Si (space group C2/m) (at 0.5 GPa) was studied in LAK, where its calculated smallest direct gap equals 1.052 eV. Experiment gives Si (Fd-3m) at ambient pressure a smallest direct gap of 3.5 eV (298 K, at zone centre).
Within CAM-B3LYP, FH₂RbSr (space group P4/mmm, no. 123) (fixed RbCaH₂F cell) is found to have a calculated smallest direct gap of 6.571 eV.
Within HSE06, AgBaBiSr (space group F4̄3m, no. 216) is found to have a calculated smallest direct gap of 0.647 eV.
Within HSE06, NaRhTe₂ (space group R3̄m, no. 166) is found to have a calculated smallest direct gap of 1.314 eV.
Within LC-ωPBE+SOC, n = 3 Ruddlesden–Popper O₁₀Sr₄Ti₃ (under biaxial strain of +0.5% in the (001) plane) is found to have a calculated smallest direct gap of 8.830 eV.
Within evGW0@PBEsol, CdGeS₄Tl₂ (space group I4̄2m, no. 121) is found to have a calculated smallest direct gap of 1.860 eV.
Zn₃V₂O₈ (zinc orthovanadate) (space group P1̄, no. 2) was studied in HSE06, where its calculated smallest direct gap equals 4.474 eV. Experiment gives Zn3V2O8 (Cmce) a band gap of 2.96 eV (powder, UV-vis absorption edge with integrating sphere).
GeLi₂Se₃ (space group Imm2, no. 44) was studied in BLYP, where its calculated smallest direct gap equals 0.600 eV.
Mg₆O₃SSe₂ (space group P1, no. 1) (under biaxial strain of +3% in the (100) plane) was studied in r2SCAN+rVV10, where its calculated smallest direct gap equals 2.125 eV.
I₆Na₂SnSr (space group R3, no. 146) was studied in LDA, where its calculated smallest direct gap equals 2.924 eV.
Within SCAN, CdPbSSe (space group P6₃mc, no. 186) (fixed HgCdSSe cell) is found to have a calculated smallest direct gap of 1.464 eV.
Within mTASK, YCuS2 (space group P3m1) is found to have a calculated smallest direct gap of 2.973 eV.
hexagonal gallium(II) sulfide was studied in PBE0-1/3, where its calculated smallest direct gap equals 4.086 eV. When GaS (P63/mmc) is measured, the smallest direct gap is 3.1 eV (hexagonal layered).
Cs2O (space group Fm-3m) (on the lattice of Rb2O) was studied in mBJ, where its calculated smallest direct gap equals 3.117 eV. Measurements on unstrained Cs2O (R-3m) find a smallest direct gap of 2.2 eV (powder, 4.2 K, optical absorption).
Within mTASK, CoH₆Lu (space group R3̄m, no. 166) is found to have a calculated smallest direct gap of 2.950 eV.
chalcopyrite AIS (ε_biax = -4.5% in the (001) plane, all other strains zero) was studied in HSE06, where its calculated smallest direct gap equals 1.629 eV. As measured, unstrained AgInS2 (chalcopyrite, I-42d) has a band gap of 1.9 eV (direct, at unspecified low temperature, electroreflectance).